Simulation summary

HSE06 hybrid DFT gives Pd5Sn in R32 a density of states within about 0.2 eV of the Fermi level of 0.414 states/eV per atom.
vdW-DF2 gives Au5Se in P-62m a volume of 21 Å³ per atom.
DD-PBE0 gives tetragonal OPb (uniaxial strain ∥ [001]: -1.5%) a theoretical smallest direct gap of 3.232 eV. In the lab, unstrained OPb (P4/nmm) shows a smallest direct gap of 2.84 eV (300 K, optical absorption).
TM gives AlGaZr8 in P4/m a density of states within about 0.2 eV of the Fermi level of 1.246 states/eV per atom.
r2SCAN meta-GGA predicts that CdP4STl4 in R3m has a volume of 27 Å³ per atom.
DFT (PBEsol) gives AsIn4N3 in Pm-3m a density of states within about 0.4 eV of the Fermi level of 0.328 states/eV per atom and a highest zone-centre vibration of the computed cell of 329.1 cm⁻¹.
MS-PBEl gives In3Ir2Mg3Pd in P-62m a density of states within about 0.2 eV of the Fermi level of 0.418 states/eV per atom.
r2SCAN meta-GGA predicts that Hg4STe3 in Pmm2 has a formation energy of -0.2 eV per atom.
HSE06 hybrid DFT gives Cd4Ge3SiSr4 in I4mm a volume of 26 Å³ per atom.
DFT (PBEsol) predicts that SeTeZn2 in I-42d has an electron effective mass of 0.09 electron masses.
DFT-LDA gives YGaO2S in P4mm an electron effective mass of 0.25 electron masses.
DFT-LDA gives Cl3P in P6_3 (at p = 1 GPa) a lowest optical phonon at the zone centre (negative if imaginary) of 70.93 cm⁻¹.
r2SCAN meta-GGA predicts that AlInLaY in Imm2 has a volume of 27 Å³ per atom.
DFT (PBEsol) predicts that KLaO2 in R-3m has a volume of 18 Å³ per atom. In experiments on KLaO2 (R-3m), the volume is 18.49 Å³/atom (diffraction).
r2SCAN meta-GGA predicts that LiNaAg2I4 in I-42m has a density of 4.258 g/cm³, a mean distance to the nearest neighbour of 2.824 Å, a lattice constant a of 6.730 Å, a lattice constant c of 12.97 Å, a mean distance from Ag to its 4 nearest neighbours of 2.861 Å and a mean distance from Na to its 4 nearest neighbours of 3.045 Å.
BLYP gives Pb2S3Sn in Immm (biaxial ε∥ = +0.5%, (010) plane) a volume of 28 Å³ per atom.
DFT (PBEsol) gives AgLiTe in Pnma an electron effective mass of 0.30 electron masses.
optB88-vdW predicts that Cd3SeTe3Zn in R3m (biaxial ε∥ = -1.5%, (10-10) plane) has a theoretical smallest direct gap of 0.256 eV.
MACE-MPA-0 (machine-learned potential) gives BaIrGeO6 in P312 (remark: not the ground state) a volume of 15 Å³ per atom.
DFT-LDA predicts that HfIr2Zn in P4/mmm has a volume of 15 Å³ per atom.
r²SCAN+D3(BJ) gives Ga2In2S3Se in R3m (biaxial ε∥ = +2%, (0001) plane) a lowest optical phonon at the zone centre (negative if imaginary) of 21.41 cm⁻¹.
N12 predicts that AlCoSi in F-43m has a density of states within about 0.2 eV of the Fermi level of 0.617 states/eV per atom, a mean Fermi velocity of 5.853 10⁵ m/s, a shear modulus (Hill average) of 57.18 GPa, a Young's modulus (Hill average) of 153.7 GPa, an elastic constant C11 of 239.4 GPa and an elastic constant C12 of 127.0 GPa.
MVS predicts that Al3AsN2 in I-4m2 (constrained to the Al3N2P lattice) has a density of states within about 0.2 eV of the Fermi level of 0.037 states/eV per atom.
DFT (PBEsol) gives Ca2CdSe4Zn in Amm2 a bulk modulus of 43 GPa.